{"compound": "hcp Zn", "space_group": "P63/mmc, No. 194", "experimental value": "volume = 15.21 Å³/atom (diffraction)", "method": "DFT (PBE)", "mean atomic volume [Å3/atom]": 15.3}